Calculations on tetragonal Hf₂MoIn (P4/mmm) with PBEsol yield a mean density of states in a window of roughly ±0.2 eV centred on EF of 0.561 states/eV per atom and a mean magnitude of the group velocity on the Fermi surface of 4.298 10⁵ m/s. Calculations on monoclinic Ba₂AlSnAs (P2₁/m) with r²SCAN yield an average nearest-neighbor distance for aluminum atoms of 2.374 angstrom. With r²SCAN, we obtain for Li at the Zn position (site 3 of 3) in monoclinic Mg₃Cd₂Zn₃O₈ (Pm) (1-in-6 replacement) a unit-cell edge length a of 5.716 angstrom, a b-axis lattice constant of 3.314 angstrom, a lattice parameter c of 10.81 angstrom, an average distance from the dopant site to its 4 nearest neighbors of 2.019 angstrom and a ΔV_atom/V_atom of -0.298 %. With r²SCAN, we obtain for neutral F at an interstitial site in tetragonal YScIn₂N₄ (I4/mmm) (32-atom simulation cell) a calculated largest energy gap near the Fermi level of 0.322 eV and a calculated energy separation between the highest filled and lowest empty states of 0.000 eV. Calculations on Zn at the B position (next to 1 F and 3 O) in trigonal BiB₂O₄F (P3₂) (1-in-6 replacement) with r²SCAN+D3(BJ) yield a calculated largest energy gap near the Fermi level of 3.470 eV and a calculated energy separation between the highest filled and lowest empty states of 0.592 eV. In experiments on undoped BiB2O4F (P32), the band gap is 4.43 eV (powder, 295 K, UV-Vis diffuse reflectance). With r²SCAN, we obtain for a (100)-oriented surface of tetragonal YPd₃Au₄ (I4/mmm) (film thickness 6.1 Å) a mean nearest-neighbour distance of 2.818 angstrom, a film thickness (nucleus to nucleus) of 4.517 angstrom and a shortest interatomic distance of 2.754 angstrom. Calculations on In at the Si position in orthorhombic Y₂Cu₃Si (Pmm2) (1-in-4 replacement) with GAM (remark: doubtful: it relaxed to a cell whose proportions differ from the given one's by over 8%) yield a mean density of states in a window of roughly ±0.4 eV centred on EF of 0.622 states/eV per atom. With rev-vdW-DF2, we obtain for a (110)-oriented surface of cubic Cs₂TaBr₆ (Fm-3m) (film thickness 3.8 Å) a mean density of states in a window of roughly ±0.2 eV centred on EF of 1.575 states/eV per atom. Calculations on tetragonal Ta₈V₃Mo (I4mm) with optB88-vdW (remark: doubtful: it includes the strain energy of another functional's geometry) yield a ΔE_mix vs. P4/mmm Ta₂Mo and P4/mmm Ta₂V of 1.026 meV per atom. Calculations on a neutral Sb vacancy (site 4 of 4) in In8PAs3Sb4 (Pm) (32-atom cell, from the pure elements) with LDA (remark: doubtful: it includes the strain energy of another functional's geometry) yield an E_f of 2.59 eV. Calculations on neutral He at an interstitial site in cubic TiMn₂ (Fd-3m) (24-atom simulation cell, Mn-rich chemical potentials) with PET-OMat-S (machine-learned potential) yield an E_f of 41.75 eV. With r²SCAN+D3(BJ), we obtain for alpha-As2Te3 (C2/m) a unit-cell edge length a of 14.63 angstrom, a b-axis lattice constant of 4.013 angstrom and a lattice parameter c of 9.987 angstrom. In experiments on As2Te3 (C2/m), a = 14.4 Å (300 K, on the paper's own axes).